Calculated properties

| Crystal | Space group | System | experiment | Method | Volume per atom [Å3/atom] |
|---|---|---|---|---|---|
| WVC2 (tungsten vanadium carbide) | No. 157 | - | - | rev-vdW-DF2 | 10.5 |
| MgLa2GaN (magnesium lanthanum gallium nitride) | No. 123 | - | - | hybrid DFT (HSE06) | 22.7 |
| Hf2Si3Ge5 | No. 160 | - | - | DFT (r2SCAN) | 24.0 |
| Zr2TiS2Se4 | No. 12 | +2.25% isotropic strain within the (010) plane | - | r2SCAN+D3(BJ) | 24.3 |
| Al2In3PSb4 | No. 160 | +1% isotropic strain within the (0001) plane | - | optB88-vdW | 32.7 |
| VMoS2Se2 | No. 156 | P = 3 GPa | - | rVV10 | 18.6 |
| intermetallic Ta10MoW | No. 12 | +0.75% isotropic strain within the (001) plane | - | DFT (PBEsol) | 17.3 |
| Cr3Si-type SnMo3 | - | - | - | hybrid DFT (HSE06) | 16.3 |
| RbKPb2S3 | Cm | - | - | PET-MAD-S 1.6+D3(BJ) (machine-learned potential) | 31.4 |
| CsK3Au2Bi2 | Pm | - | - | DFT (r2SCAN) | 37.9 |
| Cd4TaNbN6 (cadmium tantalum niobium nitride) | No. 5 | - | - | DFT (LDA) | 14.4 |
| intermetallic Mg2Sc2Ag3Zn | No. 115 | - | - | hybrid DFT (HSE06) | 18.9 |
| Al2La2TeSe3 | No. 6 | - | - | vdW-DF2 | 29.2 |
| MgZn3O4 (magnesium zinc oxide) | No. 121 | +0.5% [100] uniaxial strain | - | PET-OMat-S+D3(BJ) (machine-learned potential) | 12.1 |
| H | No. 205 | P = 1 GPa | - | PET-OMAD-S+D3(BJ) (machine-learned potential) | 7.7 |
| RbLaO2 | R-3m | - | volume = 19.82 Å³/atom (diffraction) | DFT (LDA) | 18.7 |